First-principles data

1. Pb2CGe (P3m1): MACE-MPA-0 (machine-learned potential) volume 25.0 Å^3/atom
2. YPt3 (Pm-3m), on the lattice of ScPt3: PBEsol D(E) averaged from about 0.2 eV below to about 0.2 eV above EF 0.608 states/eV per atom, average Fermi velocity 4.452 10⁵ m/s, direction-averaged Drude plasma frequency 5.318 eV, product of resistivity and electron mean free path, averaged over directions 9.747 10⁻¹⁶ Ω m²
3. double perovskite FeCrLa2O6 (#148): r2SCAN max. atomic spin moment ms 4.015 μ_B
4. cubic PdTe2 (#205): rVV10 volume 25.8 Å^3/atom [observed: PdTe2 (P-3m1): volume 23.90 Å³/atom (113 K, diffraction)]
5. Heusler TaRu2Al (Fm-3m), at 15 GPa: MS2 volume 13.7 Å^3/atom
6. rhombohedral Ga3In4P2As5 (#160), under biaxial strain of +1.2% in the (0001) plane: PBE volume 26.7 Å^3/atom
7. trigonal GeSi3O8 (#150), P321 configuration, 50% heteroatomic pairs: SevenNet-l3i5 (machine-learned potential) formation energy per atom -2.49 eV atom⁻¹
8. orthorhombic Al4NiCo2Mn (#65), Cmmm configuration, 43% heteroatomic pairs: PBEsol D(E) averaged from about 0.4 eV below to about 0.4 eV above EF 0.539 states/eV per atom, spin polarization around the Fermi energy -24.83 %, max. atomic spin moment ms 1.295 μ_B, total energy with respect to the Pmmm-ordered phase 5.729 meV per atom